Calculated properties

We ran PET-OMat-S+D3(BJ) (machine-learned potential) on Al5As4Sb (I-4m2) (-1% uniaxial strain along [001]) and found that its mean lattice thermal conductivity at 300 K is 31.76 W/(m K), its lattice thermal conductivity across the c axis at 300 K is 38.03 W/(m K) and its mean lattice thermal conductivity at 300 K with a single isotope of each element is 31.96 W/(m K).

When zincblende gallium antimonide is calculated with DFT (PBEsol), the mean lattice thermal conductivity at 300 K is 30.44 W/(m K) and the mean lattice thermal conductivity at 300 K with a single isotope of each element is 31.25 W/(m K). Experiment gives it a thermal conductivity of 0.35 W/(cm K) (zincblende, 300 K).

When half-Heusler TiCoSb (F-43m) (-2% uniaxial strain along [110]) is calculated with PET-OMAD-S (machine-learned potential), the mean lattice thermal conductivity at 300 K is 18.94 W/(m K) and the mean lattice thermal conductivity at 300 K with a single isotope of each element is 19.29 W/(m K). Measurements on unstrained TiCoSb (half-Heusler, F-43m) find a thermal conductivity of 8.07 W/(m K) (300 K, lattice part, electronic part subtracted by Wiedemann-Franz law).

We ran PET-OMAD-S+D3(BJ) (machine-learned potential) on Al2CO (R-3m) (at 12 GPa) and found that its mean lattice thermal conductivity at 300 K is 32.67 W/(m K), its lattice thermal conductivity across the c axis at 300 K is 35.86 W/(m K), its lattice thermal conductivity along the c axis at 300 K is 26.30 W/(m K) and its mean lattice thermal conductivity at 300 K with a single isotope of each element is 32.72 W/(m K).

We ran r2SCAN meta-GGA on zincblende zinc sulfide (F4̄3m) and found that its mean lattice thermal conductivity at 300 K is 37.38 W/(m K) and its mean lattice thermal conductivity at 300 K with a single isotope of each element is 42.14 W/(m K). In experiments on ZnS (F-43m), the thermal conductivity is 27 W/(m K) (m-ZnS grade).

We ran DFT (PBEsol) on cubic Hg₄SeS₃ (P4̄3m) and found that its mean lattice thermal conductivity at 300 K is 1.070 W/(m K) and its mean lattice thermal conductivity at 300 K with a single isotope of each element is 1.073 W/(m K).

When tetragonal AgInSnSe₄ (I4̄) is calculated with PET-OMat-S (machine-learned potential), the mean lattice thermal conductivity at 300 K is 2.000 W/(m K), the lattice thermal conductivity across the c axis at 300 K is 1.949 W/(m K), the lattice thermal conductivity along the c axis at 300 K is 2.100 W/(m K) and the mean lattice thermal conductivity at 300 K with a single isotope of each element is 2.012 W/(m K). As measured, AgInSnSe4 (alloy, I-42d) has a thermal conductivity of 0.47 W/(m K) (295 K).

We ran PET-OMat-S+D3(BJ) (machine-learned potential) on tetragonal HfSnO₄ (P4̄2₁m) and found that its mean lattice thermal conductivity at 300 K is 18.04 W/(m K), its lattice thermal conductivity across the c axis at 300 K is 16.62 W/(m K), its lattice thermal conductivity along the c axis at 300 K is 20.88 W/(m K) and its mean lattice thermal conductivity at 300 K with a single isotope of each element is 18.32 W/(m K).

When rhombohedral MgTiF₆ (magnesium hexafluorotitanate) (R3̄) is calculated with PET-OMat-S (machine-learned potential) (remark: doubtful: this method may have relaxed the cell to another structure than the given one), the mean lattice thermal conductivity at 300 K is 3.593 W/(m K), the lattice thermal conductivity across the c axis at 300 K is 3.528 W/(m K), the lattice thermal conductivity along the c axis at 300 K is 3.724 W/(m K) and the mean lattice thermal conductivity at 300 K with a single isotope of each element is 3.607 W/(m K).

When In2Ga2PAs3 (P3m1) is calculated with PET-OMat-S (machine-learned potential), the mean lattice thermal conductivity at 300 K is 13.71 W/(m K), the lattice thermal conductivity across the c axis at 300 K is 14.82 W/(m K), the lattice thermal conductivity along the c axis at 300 K is 11.48 W/(m K) and the mean lattice thermal conductivity at 300 K with a single isotope of each element is 13.79 W/(m K).

When tetragonal Cd₂Zn₃Se₅ (I4̄m2) is calculated with PET-OMat-S (machine-learned potential), the mean lattice thermal conductivity at 300 K is 6.102 W/(m K), the lattice thermal conductivity across the c axis at 300 K is 6.891 W/(m K) and the mean lattice thermal conductivity at 300 K with a single isotope of each element is 6.237 W/(m K).

We ran PET-MAD-S 1.6 (machine-learned potential) on tetragonal GeSi₂ (I4₁/amd) and found that its mean lattice thermal conductivity at 300 K is 66.15 W/(m K), its lattice thermal conductivity across the c axis at 300 K is 77.00 W/(m K), its lattice thermal conductivity along the c axis at 300 K is 44.45 W/(m K) and its mean lattice thermal conductivity at 300 K with a single isotope of each element is 77.27 W/(m K).